1. epsilon-TiH2 (I4/mmm), +1.6% biaxial strain in the (001) plane: r²SCAN strain perpendicular to the (001) plane -1.738 %
2. AlInO3 (No. 194), -0.5% uniaxial strain along [0001]: GGA-PBEsol average transverse strain 0.156 %
3. Bi2Sb2Se3Te3 (No. 8), +3% biaxial strain in the (001) plane, other dimensions held: PET-MAD-S 1.6+D3(BJ) (machine-learned potential) strain energy 10.81 meV/atom, half-trace of the in-plane stress tensor (compression negative) 1.697 GPa
4. CdHgSeTe (No. 156): DFT-LDA stiffness matrix element C44 11.10 GPa, Poisson's ratio (Voigt–Reuss–Hill average) 0.391, v_L (polycrystal) 3.258 km/s, polycrystalline transverse sound velocity 1.380 km/s, Debye temperature from elastic constants 149.6 K
5. LiMg2Hg (Fm-3m): PBE+D3(BJ) DOS within ~0.2 eV of E_F 0.248 states/eV per atom, mean magnitude of the group velocity on the Fermi surface 11.21 10⁵ m/s
6. ScSi2NbO8 (I-4m2), -3.6% biaxial strain in the (110) plane, other dimensions held: GGA-PBEsol electron effective mass m* 1.56 mₑ
7. GeSiC2 (P3m1), +2% biaxial strain in the (0001) plane: GFN1-xTB (tight binding) cell volume per atom 12.2 Å^3/atom
8. Cd3SSeTe (No. 156): Stillinger-Weber (force field) cell volume per atom 28.6 Å^3/atom
9. CaHfRb2Se4 (No. 12): GGA-PBE cell volume per atom 29.8 Å^3/atom
10. CaIn2 (No. 194), -1.2% biaxial strain in the (0001) plane: DFT-LDA cell volume per atom 24.7 Å^3/atom
11. GaO8Sc3Zn2 (No. 8): GGA-PBE (remark: doubtful) directionally averaged hole effective mass (harmonic mean) 1.211 mₑ
12. hexagonal lanthana (No. 164), +1.5% biaxial strain in the (0001) plane: revPBE (remark: without LO-TO splitting) highest Γ-point phonon frequency 418 cm^-1 [experiment: unstrained La2O3 (P-3m1): highest zone-centre phonon = 408 cm⁻¹ (single crystal, Raman spectroscopy)]
13. MgSe4Y2 spinel: HSE06@PBE theoretical smallest valence-to-conduction band gap at the same k-point 2.253 eV
14. NbO6Pb2Ti (No. 99): GGA-PBEsol cell volume per atom 12.7 Å^3/atom
15. ordered MoS0.25Se1.75 (No. 156), -1% biaxial strain in the (0001) plane: GFN1-xTB (tight binding) theoretical bandgap 0.78 eV
16. GePd6Si2 (No. 189): GGA-PBEsol ΔH_f -0.68 eV atom⁻¹
17. Cr4Hf2Si5 (No. 72): GGA-PBE cell volume per atom 13.6 Å^3/atom
18. lithium scandium tetrafluoride (LiScF4) (No. 166), at 2.5 GPa: PET-OMAD-S+D3(BJ) (machine-learned potential) cell volume per atom 10.4 Å^3/atom
19. AlGa2N5Y2 (No. 166): GGA-PBEsol electron effective mass m* 0.33 mₑ
20. matlockite-type SrFCl (P4/nmm): r²SCAN cell volume per atom 19.8 Å^3/atom [experiment: volume = 19.74 Å³/atom (diffraction)]
21. BiSSbTe2 (No. 6), +1.5% biaxial strain in the (001) plane: B3LYP theoretical smallest valence-to-conduction band gap at the same k-point 1.073 eV
22. Pb2Hg2SeTe3 (Cm), +2.4% uniaxial strain along [010], other dimensions held: GGA-PBE theoretical bandgap 0.50 eV
23. CdPbSeTe (P3m1): MACE-MPA-0+D3(BJ) (machine-learned potential) (remark: without LO-TO splitting) highest Γ-point phonon frequency 159 cm^-1
24. ordered Ta0.5Nb0.5Co3 (No. 187), +2.4% uniaxial strain along [0001]: r²SCAN DOS within ~0.2 eV of E_F 0.845 states/eV per atom, strain energy 8.031 meV/atom, uniaxial stress (+ tensile, − compressive) 9.321 GPa
25. ordered Na0.5Li0.5C (No. 44): GGA-PBEsol b-axis length 5.082 Å, c lattice constant 5.920 Å, theoretical density 1.496 g/cm3, mean nearest-neighbour distance 1.820 Å
26. ordered Ga0.5Al0.5P (No. 156), +1.5% uniaxial strain along [11-20]: MS2 electron effective mass m* 0.39 mₑ
27. HfS2Se6Zr3 (No. 6): PBE+D3(BJ) Hill-averaged shear modulus G_H 26.78 GPa, Young's modulus (Voigt–Reuss–Hill average) 64.71 GPa
28. InB2N3 (Cm): PBE+D3(BJ) DOS within ~0.4 eV of E_F 0.157 states/eV per atom
29. zirconium nitride (ZrN) (No. 194), +3% biaxial strain in the (0001) plane, other dimensions held: PET-OMAD-S (machine-learned potential) lowest zone-centre optic mode frequency (negative when imaginary) 155.6 cm^-1
30. AsGaIn2P2 (No. 156): GGA-PBEsol Hill-averaged shear modulus G_H 33.29 GPa, Young's modulus (Voigt–Reuss–Hill average) 85.45 GPa, stiffness matrix element C11 114.0 GPa, stiffness matrix element C12 42.49 GPa, stiffness matrix element C13 37.13 GPa, stiffness matrix element C33 130.9 GPa
31. Al6N5P (No. 8), -1% biaxial strain in the (001) plane: HSE06@PBE theoretical smallest valence-to-conduction band gap at the same k-point 1.498 eV
32. SbSnV6 (No. 200): PET-OMat-S (machine-learned potential) (remark: without LO-TO splitting) highest Γ-point phonon frequency 256 cm^-1